First-principles data

Cd4ZnO5 (R3m) / r2SCAN meta-GGA / κL along a at 300 K (BTE, r2SCAN): 7.62 W/mK / lattice contribution to the thermal conductivity along b at 300 K (Boltzmann transport, r2SCAN meta-GGA): 7.62 W/mK / lattice thermal conductivity κL in the c direction at 300 K from the phonon BTE with the r2SCAN functional: 4.41 W/mK / Λ at κ_cum/κL = 0.5 (r2SCAN phonon BTE, 300 K): 19.2 nm / average lattice thermal conductivity κL at 300 K without isotope scattering (Boltzmann transport equation, r2SCAN): 6.67 W/mK / four-phonon contribution to the total scattering rate of heat-carrying phonons at 300 K (BTE, r2SCAN): 20.6 %
MgZn3Se4 (P-43m) / r2SCAN meta-GGA / κL along a at 300 K (BTE, r2SCAN): 13.24 W/mK / lattice contribution to the thermal conductivity along b at 300 K (Boltzmann transport, r2SCAN meta-GGA): 13.24 W/mK / lattice thermal conductivity κL in the c direction at 300 K from the phonon BTE with the r2SCAN functional: 13.24 W/mK / Λ at κ_cum/κL = 0.5 (r2SCAN phonon BTE, 300 K): 104.9 nm / average lattice thermal conductivity κL at 300 K without isotope scattering (Boltzmann transport equation, r2SCAN): 13.96 W/mK / four-phonon contribution to the total scattering rate of heat-carrying phonons at 300 K (BTE, r2SCAN): 15.6 %
Ba3CdTa2O9 (P-3m1) / r2SCAN meta-GGA / κL along a at 300 K (BTE, r2SCAN): 2.65 W/mK / lattice contribution to the thermal conductivity along b at 300 K (Boltzmann transport, r2SCAN meta-GGA): 2.65 W/mK / lattice thermal conductivity κL in the c direction at 300 K from the phonon BTE with the r2SCAN functional: 1.77 W/mK / Λ at κ_cum/κL = 0.5 (r2SCAN phonon BTE, 300 K): 2.5 nm / average lattice thermal conductivity κL at 300 K without isotope scattering (Boltzmann transport equation, r2SCAN): 2.36 W/mK / four-phonon contribution to the total scattering rate of heat-carrying phonons at 300 K (BTE, r2SCAN): 21.0 %
rock-salt SrO (Fm-3m) / r2SCAN+rVV10 / κL along a at 300 K (BTE, r2SCAN): 15.69 W/mK / lattice contribution to the thermal conductivity along b at 300 K (Boltzmann transport, r2SCAN meta-GGA): 15.69 W/mK / lattice thermal conductivity κL in the c direction at 300 K from the phonon BTE with the r2SCAN functional: 15.69 W/mK / Λ at κ_cum/κL = 0.5 (r2SCAN phonon BTE, 300 K): 153.0 nm / average lattice thermal conductivity κL at 300 K without isotope scattering (Boltzmann transport equation, r2SCAN): 15.75 W/mK / four-phonon contribution to the total scattering rate of heat-carrying phonons at 300 K (BTE, r2SCAN): 12.5 % [experiment: thermal conductivity 10 W/(m K) (300 K), thermal conductivity 11 W/(m K) (rocksalt, 270 K)]